First-principles data

## monoclinic POFCl₂ (space group P2₁/c)
G0W0+BSE results
E_b^exc of the direct-exciton ground state: 2.945 eV
energy of the lowest optically active exciton: 6.853 eV
RI at 589 nm (incl. excitons): 1.572

## orthorhombic Ge₂Sn₃ (space group Imma)
DFT (PBEsol) results
min. optical phonon freq. at Γ (imag. as negative): 35.57 cm⁻¹

## rhombohedral barium silver arsenide Ba₂AgAs (space group R3m)
DFT (PBEsol) results
volume: 38 Å³/atom

## orthorhombic CdCaSrAsSb (space group Cmc2₁)
WC results
remark: doubtful: it includes the strain energy of another functional's geometry
formation enthalpy: -0.9 eV per atom

## hexagonal strontium palladium oxide SrPdO₃ (space group P6₃22)
SG4 results
min. optical phonon freq. at Γ (imag. as negative): 46.00 cm⁻¹
orientationally averaged electronic relative permittivity ε_r,∞: 5.091
directionally averaged long-wavelength refractive index: 2.256

## stannite-type SnHgCu₂S₄, -1% uniaxial strain parallel to [110]
DFT (PBEsol) results
volume: 21 Å³/atom

## monoclinic FeC₂N₂S₂ (space group C2/m), -0.75% uniaxial strain parallel to [100]
r²SCAN+rVV10 results
remark: not the ground state
longest S bond length in the first coordination shell: 1.640 Å
mean transverse normal strain: 0.200 %

## trigonal magnesium cadmium mercury selenide MgCdHg₂Se₄ (space group P3m1)
r2SCAN meta-GGA results
formation enthalpy: -0.7 eV per atom

## rhombohedral hafnium vanadium sulfide HfV₃S₆ (space group R-3)
r2SCAN meta-GGA results
direction-averaged hole mass m_h (harmonic mean): 2.309 m_e
maximum phonon frequency at Γ (simulation cell): 425.6 cm⁻¹

## tetragonal MgY₂ intermetallic (space group P4/mmm)
r2SCAN meta-GGA results
DOS within ~0.2 eV of E_F: 1.276 states/eV per atom
Drude ħω_p (rms average over x, y and z): 2.571 eV
unscreened plasma energy in the basal plane: 2.640 eV
c-axis Drude plasma frequency: 2.426 eV
directionally averaged resistivity–mean free path product: 17.47 10⁻¹⁶ Ω m²
basal-plane ρλ: 17.00 10⁻¹⁶ Ω m²

## Lu2MnNi3Ge4 (space group C222)
PBEsol+DMFT results
largest local d moment surviving at long times in the paramagnet: 0.894 Bohr magnetons
largest unscreened (instantaneous) d-shell local moment: 2.157 Bohr magnetons
quasiparticle mass renormalization: 1.425

## monoclinic Rh₂Co₃Ni intermetallic (space group C2/m)
r2SCAN meta-GGA results
volume: 12 Å³/atom

## trigonal Ta₂Nb₂CN₃ (space group P3m1), at the lattice parameters of Nb₂Mo₂CN₃
optPBE-vdW results
calculated band gap: 0.0 eV

## tetragonal Mo₂IrNi intermetallic (space group P4/mmm)
r2SCAN meta-GGA results
e-ph resistivity at 300 K (I ∥ ab): 11.90 micro-ohm cm
c-axis resistivity due to electron-phonon scattering at 300 K: 18.04 micro-ohm cm
λ_ep: 0.452
electronic mean free path at T = 300 K: 8.604 nm

## cubic Ag₃Cd intermetallic (space group Pm-3m), at the lattice parameters of Ag₃In
PET-OMat-S (machine-learned potential) results
min. optical phonon freq. at Γ (imag. as negative): 89.59 cm⁻¹

## tetragonal Cd₅S₃Se₂ (space group I-4m2), +2% uniaxial strain parallel to [001]
HSE06 hybrid DFT results
min. optical phonon freq. at Γ (imag. as negative): 38.53 cm⁻¹

## orthorhombic Ga₃PSb₂ (space group Imm2)
PBE0-1/3+SOC results
calculated band gap: 1.9 eV

## zinc-blende beryllium telluride
r²SCAN+D3(BJ) results
formation enthalpy: -0.5 eV per atom

## rhombohedral SrCO₃ (strontium carbonate) (space group R3m)
HSE06 hybrid DFT results
volume: 13 Å³/atom
expt.: SrCO3 (Pnma): volume = 12.76 Å³/atom (diffraction)

## Au (space group Fm-3m), -1.5% biaxial strain in the (111) plane
r2SCAN meta-GGA results
basal-plane ρλ: 8.391 10⁻¹⁶ Ω m²
ρ_0λ along c: 8.636 10⁻¹⁶ Ω m²

## tetragonal Ir₁₀NiPt intermetallic (space group I4/mmm)
SevenNet-0 (machine-learned potential) results
volume: 14 Å³/atom

## hexagonal titanium cobalt germanide TiCoGe (space group P6₃/mmc)
WC results
DOS within ~0.2 eV of E_F: 0.851 states/eV per atom

## tetragonal In₂PAs (space group I-42d)
AK13 results
calculated direct band gap: 1.122 eV

## tetragonal barium lutetium oxide Ba₃Lu₂O₆ (space group I4/mmm)
mBJ results
calculated direct band gap: 4.421 eV